Computed values

formula, space group, functional, volume per atom [A^3/atom], experimental value
HfTe, P4/nmm, r2SCAN+rVV10, 25, -
Pb2HgSb2, R-3m, vdW-DF3-opt2, 30, -
Sn2Ba3, I4/mmm, r2SCAN+rVV10, 42, -
As2SeS2, P21/c, r2SCAN+rVV10, 24, -
MoNb2Ti3, C2/m, r2SCAN, 17, -
elpasolite ScNaK2F6, -, r2SCAN, 15, volume 15.20 Å³/atom (diffraction)
Cu4Sc3Si4, Immm, r2SCAN, 15, -
CaSr2BN3, P4/mmm, HSE06, 17, -
MoCa3O6, P21/c, r2SCAN, 13, -
ScBi3S6, P21/m, HSE06, 25, -
Fe2C, Pnnm, optB88-vdW, 9, -
Sb3O3Se, R-3, r2SCAN, 20, -
Ti3La4O12, R-3, r2SCAN, 12, volume 12.33 Å³/atom (diffraction)
TiGe2O6, C2/c, r2SCAN, 13, -
GaCd2AgS4, I-42m, HSE06, 24, "GaCd2AgS4 (Pmn21): volume 23.30 Å³/atom (293 K, diffraction)"
Al2GaInO6, C2/c, r2SCAN, 12, -
ZrRb2Si3O9, P63/m, r2SCAN, 15, -
Bi2Au2Ca3, Cmmm, r2SCAN, 27, -
antifluorite Na2O, -, r2SCANh, 14, volume 14.25 Å³/atom (diffraction)
Ti3Ge2, P4/mbm, r2SCAN, 16, -
In2Sr3N4, Pnna, HSE06, 18, -
Cd2Au3Ba, Pnma, r2SCAN, 25, -
AlAuTe2, I-42d, r2SCAN+rVV10, 30, -
Ga4Sr3Ge4, C2/m, r2SCAN, 24, -
Bi2CaO5, Pbca, r2SCAN+rVV10, 15, -
AgLi2, P6/mmm, r2SCAN+rVV10, 16, -
WBiAsO6, Amm2, HSE06, 14, -
AuSc3N, Imma, r2SCAN, 17, -
K2TeSe3, P21/c, r2SCAN+rVV10, 34, -
TaScC, Pmmn, r2SCAN, 15, -
β-TaON, -, r2SCAN, 11, volume 10.66 Å³/atom (diffraction)
TiGeO4, Cmmm, r2SCANh, 10, -